Calculated properties

According to hybrid DFT (HSE06), SrTa2O6 (P4/mmm) has an E$_{g}$ (HSE06) of 3.63 eV. Measurements on SrTa2O6 (Pnma) find a band gap of 4.4 eV (powder, diffuse-reflection absorption spectroscopy). According to hybrid DFT (HSE06), rhombohedral Cr$_{2}$O$_{3}$ (R-3c) has an E$_{g}$ (HSE06) of 4.52 eV. Measurements on it find a band gap of 3.5 eV (eskolaite). According to hybrid DFT (HSE06), monoclinic FrTi$_{2}$F$_{6}$ (C2/c) has an E$_{g}$ (HSE06) of 0.71 eV. According to hybrid DFT (HSE06), rhombohedral Ni$_{4}$MnO$_{5}$ (R-3m) has an E$_{g}$ (HSE06) of 3.77 eV. According to hybrid DFT (HSE06), Eu2AlTaO6 (Fm-3m) has an E$_{g}$ (HSE06) of 2.04 eV. According to hybrid DFT (HSE06), tetragonal KCoO$_{2}$ (I-42d) has an E$_{g}$ (HSE06) of 2.75 eV. According to hybrid DFT (HSE06), rhombohedral FeAlF$_{6}$ (R-3) has an E$_{g}$ (HSE06) of 5.62 eV. According to hybrid DFT (HSE06), orthorhombic LiVF$_{3}$ (Cmc2$_{1}$) has an E$_{g}$ (HSE06) of 4.00 eV. According to hybrid DFT (HSE06), LiVTcO5 (P-1) has an E$_{g}$ (HSE06) of 1.64 eV. At the hybrid DFT (HSE06) level, cubic Ba$_{2}$NiNbO$_{6}$ (Fm-3m) shows an E$_{g}$ (HSE06) of 0.00 eV. At the hybrid DFT (HSE06) level, RbCrCl3 (I4/mcm) shows an E$_{g}$ (HSE06) of 1.61 eV. According to hybrid DFT (HSE06), NiO (Fm-3m) has an E$_{g}$ (HSE06) of 4.47 eV. As measured, it has an optical gap of 3.8 eV (at an unstated temperature, by optical reflectance).